Computed values

According to DFT-PBEsol, In$_2$PAs(11$\bar{2}$0) surface (R3m) (t$_{film}$ = 6.3 Å) has an electron affinity (EA) of 4.61 eV.
At the DFT-PBE level, CsCl-type potassium chloride(110) surface (t$_{film}$ = 10.8 Å) shows an electron affinity (EA) of 1.36 eV. Experimentally, KCl (Fm-3m) has an electron affinity of 0.6 eV (published photoelectric threshold minus luminescence-excitation gap).
At the SCAN level, a (110)-cut slab of GaP (gallium phosphide) (thickness ≈ 8 Å, Sb substituted for the outermost P) shows an electron affinity (EA) of 3.92 eV.
According to BLYP+D3(BJ), the (100) surface of Zn2CdO3 (Cmc21) (15.4 Å film) has an electron affinity (EA) of 4.99 eV.
According to DFT (LDA), a sheet of 3R-MoSSe (R3m) (4 layers) (remark: doubtful) has an electron affinity (EA) of 5.74 eV.
According to DFT (r2SCAN), a (110)-oriented surface of stishovite (silica) (t$_{film}$ = 9.0 Å) has an electron affinity (EA) of 3.62 eV. Measurements on SiO2 (amorphous) find an electron affinity of 0.9 eV (298 K).
At the DFT-PBE level, tetragonal hafnium oxide(100) surface (t$_{film}$ = 7.1 Å) shows an electron affinity (EA) of 1.89 eV. Experimentally, HfO2 (phase not stated) has an electron affinity of 2.5 eV.
According to DFT-PBE, 2H-silicon carbide(11$\bar{2}$0) surface (P6$_3$mc) (9.3 Å thick hydrogen-passivated film) has an electron affinity (EA) of 2.21 eV.
According to PBE0@PBE, a two-dimensional (2D) nanosheet of As$_2$Se$_3$ (arsenic triselenide) (C2/m) (layer number N = 1) has an electron affinity (EA) of 3.87 eV.
According to r²SCAN+D3(BJ), 4H-germanium(10$\bar{1}$0) surface (3.5 Å thick hydrogen-passivated film) has an electron affinity (EA) of 3.09 eV.
According to TPSS, a two-dimensional (2D) nanosheet of SnSb$_2$Te$_4$ (R$\bar{3}$m) (number of layers: 2) has an electron affinity (EA) of 4.29 eV.
At the DFT-PBE level, the (110) surface of HfSiO4 (I41/amd) (11.7 Å film) shows an electron affinity (EA) of 3.37 eV.